{"compound": "rhombohedral AlGaIn3N5", "space_group": "R3m, no. 160", "system": "(10-10)-plane biaxial strain: -1.5%", "method": "PET-OMat-S (machine-learned potential)", "volume [Å³ per atom]": 13.8}
{"compound": "rutile germanium oxide", "method": "SOGGA", "volume [Å³ per atom]": 9.4, "measured": "volume = 9.20 Å³/atom (diffraction)"}